Bi2Cu2O2SSe (space group P4mm), ultrathin sheet, 2-layer by HISS -> computed band gap 0.00 eV [experiment: bulk BiCuOS0.5Se0.5 (alloy, P4/nmm): band gap = 0.89 eV (infrared diffuse reflectance)]
AlGa4As4Sb(11-20) (space group R3m), thickness t = 6.1 Å by GGA-PBEsol (remark: doubtful: the gap is so narrow that the bands may be crossed or inverted) -> computed smallest direct gap 0.254 eV
TaPt2Pd intermetallic (space group Pmmn) by PET-OMAD-S (machine-learned potential) -> shear modulus (Hill average) 99.74 GPa, Young's modulus (Hill average) 265.0 GPa, Poisson's ratio (Hill average) 0.328, longitudinal speed of sound in a polycrystal 4.590 km/s, transverse speed of sound in a polycrystal 2.320 km/s, elastic Debye temperature 312.8 K
tetragonal AuCsBr3 perovskite(100), thickness t = 7.6 Å by r²SCAN -> mean distance to the nearest neighbour 2.719 Å, distance between the film's outermost nuclei 7.194 Å, shortest distance between two atoms 2.411 Å
K2NiF4-type dipotassium tetrafluorozincate, neutral V_F center (2-fold site), 35-atom supercell, elemental reference states by GGA-PBEsol -> defect formation energy 5.71 eV
CoNi3Cu2Al6 intermetallic (space group Amm2), neutral V_Cu center (14-fold site), 24-atom supercell, elemental reference states by PET-OMat-S (machine-learned potential) -> defect formation energy 0.41 eV
Rb3CsBr4F4 (space group Amm2) by mBEEF (remark: doubtful: it includes the strain energy of another functional's geometry) -> energy of formation -2.03 eV per atom
12H-CdI2 (space group P-3m1), sheet, 1 layer by PET-MAD-S 1.6+D3(BJ) (machine-learned potential) -> cleavage energy 0.22 J/m²
Sr2SnO4 (space group Cmce), Ga substituting for Sn, 1 in 4 by r²SCAN -> lattice constant a 5.689 Å, lattice constant b 12.53 Å, lattice constant c 5.721 Å, mean distance from the doped site to its 6 nearest neighbours 1.988 Å, change in volume per atom -2.000 %
Mg5PbNb2Ir8 intermetallic (space group Cmmm), dopant pair: middle by r²SCAN+SOC (remark: doubtful: it includes the strain energy of another functional's geometry) -> interaction energy of the pair (negative for attraction) 0.541 eV
silver nickel oxide (AgNiO2) (space group C2/m) by r²SCAN -> lattice constant a 10.43 Å, lattice constant b 2.785 Å, lattice constant c 6.296 Å, density 7.250 g/cm³, mean distance to the nearest neighbour 1.918 Å, β of the conventional cell 95.70 °
ZrRu2Sn (space group P4/mmm), neutral Ru vacancy, 32-atom cell, from the pure elements by r²SCAN -> defect formation energy 1.47 eV